tetragonal tantalum(V) fluoride (TaF5) in I4/m by LDA => mean atomic volume 12.5 Å^3/atom; vs expt.: TaF5 (C2/m): volume = 14.23 Å³/atom (diffraction)